GGA-PBEsol gives tetragonal ZrHfCSi (P4/mmm, tetragonal) a density of states within about 0.2 eV of the Fermi level of 0.184 states/eV per atom, a mean Fermi velocity of 4.301 10⁵ m/s, a shear modulus (Hill average) of 95.30 GPa, a Young's modulus (Hill average) of 238.8 GPa, an elastic constant C11 of 287.9 GPa and an elastic constant C12 of 140.1 GPa. Measurements on BaS (Fm-3m) find a smallest direct gap of 3.94 eV (NaCl structure, 2 K, at X). GW (G₀W₀@PBE) predicts that rock-salt BaS has a calculated smallest direct gap of 3.621 eV. PET-OMAD-S (machine-learned potential) gives HfSiS (P4/nmm) (remark: without LO-TO splitting) a highest zone-center phonon frequency of 373 cm⁻¹. GGA-PBEsol predicts that trigonal titanium molybdenum nitride (TiMoN) (P3m1, trigonal) has a resistivity times mean free path, ρλ (mean over directions) of 11.32 10⁻¹⁶ Ω m², a resistivity times mean free path, ρλ (in the basal plane) of 11.72 10⁻¹⁶ Ω m², a resistivity times mean free path, ρλ (along c) of 10.59 10⁻¹⁶ Ω m², a Poisson's ratio (Hill average) of 0.270, a longitudinal speed of sound in a polycrystal of 7.630 km/s and a transverse speed of sound in a polycrystal of 4.283 km/s. WC predicts that CoNiGe2 (P4/mmm) has a net magnetic moment of 0.11 μB per atom. GGA-PBEsol gives tetragonal TiAgCuW intermetallic (P4mm, tetragonal) a density of states within about 0.2 eV of the Fermi level of 0.848 states/eV per atom, a mean Fermi velocity of 3.061 10⁵ m/s, a spin polarisation near the Fermi level of -4.43 %, an elastic constant C11 of 263.7 GPa, an elastic constant C12 of 126.9 GPa and an elastic constant C13 of 138.2 GPa. In the lab, unstrained CaS (NaCl type, Fm-3m) shows a band gap of 4.43 eV (single crystal, 2 K, indirect, X conduction band to Gamma valence band). GW (G₀W₀@LDA) gives rock-salt CaS ((111)-plane biaxial strain: +0.8%) a calculated band gap of 4.09 eV. r²SCAN predicts that wurtzite LiI (applied [11$\bar{2}$0]–[0001] shear of +1.5%) has an energy relative to the unstrained cell of 0.252 meV/atom and a shear stress of 0.107 GPa. GGA-PBE gives D022 Al$_3$Nb (under an applied pressure of 5 GPa) a density of states within about 0.2 eV of the Fermi level of 0.128 states/eV per atom. In the lab, unstrained Mg3Sb2 (P-3m1) shows a volume of 26.18 Å³/atom (diffraction). GGA-PBE predicts that Mg3Sb2 (P-3m1) (-3% biaxial strain in the (0001) plane) has a volume of 25.9 Å³ per atom. GGA-PBEsol gives fluorite-type Ga$_2$Pt (Fm$\bar{3}$m, cubic) (under an applied pressure of 2 GPa) a density of states within about 0.2 eV of the Fermi level of 0.369 states/eV per atom, a mean Fermi velocity of 10.84 10⁵ m/s, a Drude plasma energy (mean over directions) of 8.337 eV and a resistivity times mean free path, ρλ (mean over directions) of 8.027 10⁻¹⁶ Ω m². GGA-PBEsol predicts that tetragonal sodium magnesium arsenide (NaMgAs) (P4/nmm, tetragonal) (remark: without LO-TO splitting) has a highest zone-center phonon frequency of 310 cm⁻¹. GGA-PBE gives rhombohedral titanium niobium carbide (TiNbC) (R3m, rhombohedral) a density of states within about 0.2 eV of the Fermi level of 0.752 states/eV per atom and a mean Fermi velocity of 3.250 10⁵ m/s. GFN1-xTB (tight binding) predicts that rhombohedral ordered In$_{0.25}$Al$_{0.75}$As (R3m, rhombohedral) has a volume of 22.7 Å³ per atom. GW (G₀W₀@PBE) gives rhombohedral sodium yttrium sulfide (NaYS$_2$) (R$\bar{3}$m, rhombohedral) a calculated smallest direct gap of 4.547 eV. In experiments on Si0.5Ge0.5 (alloy, amorphous), the optical gap is 1.43 eV (film, hydrogenated a-Si,Ge:H, about 50 at.% Ge, magnetron sputtered, Tauc plot). revTPSS gives rhombohedral ordered Si$_{0.5}$Ge$_{0.5}$ (R$\bar{3}$m, rhombohedral) a calculated band gap of 0.35 eV.